Simulation summary

r²SCAN predicts that Li4Pt4BeB in P4/m (remark: relaxed again into space group P4/m) has a resistivity at 300 K of 9.7 μΩ cm.

anisotropic Eliashberg theory in PBEsol predicts that La₃SbN in Pm-3m, cubic has a superconducting temperature by anisotropic Eliashberg theory of 5.0 K.

r²SCAN gives Li₂Al₃O₄N in Cmc2₁, orthorhombic a calculated band gap of 4.76 eV.

HSE06 gives LiNbO₃ in Pnma, orthorhombic an energy of formation of -2.62 eV per atom. Experimentally, LiNbO3 (hexagonal, R3c) has a formation enthalpy of -1365.2 kJ/mol, or -2.8299 eV/atom (298 K).

r²SCAN gives RaAg₂Tl in Cmcm, orthorhombic a net moment of 0.00 μB per atom.

r²SCAN gives TlZn2(BO3)Br2 in R3 a calculated band gap of 3.88 eV.

r²SCAN predicts that Ba₃Nb₆Si₄O₂₆ in P31m, trigonal has a volume of 14.2 Å³ per atom. In the lab, Ba3Nb6Si4O26 (P-62m) shows a volume of 14.04 Å³/atom (diffraction).

r2SCAN+rVV10 predicts that Rb₂WSe₄ in Pnma, orthorhombic has a calculated band gap of 1.55 eV.

r²SCAN predicts that β-UO2(SO4) in P21/c has an energy of formation of -2.37 eV per atom. In experiments on it, the formation enthalpy is -2.391 eV/atom (β, 298.15 K, solution calorimetry).

r2SCAN+D4 predicts that BiBrCl₂ in Immm, orthorhombic (remark: or more) has an electron mass in the heaviest direction of 50 mₑ.

r2SCAN+rVV10 gives NH₃OF₄ in R3, rhombohedral a volume of 14.4 Å³ per atom.

r2SCAN+rVV10 gives BaMgB₂O₅ in C2, monoclinic a net moment of 0.00 μB per atom.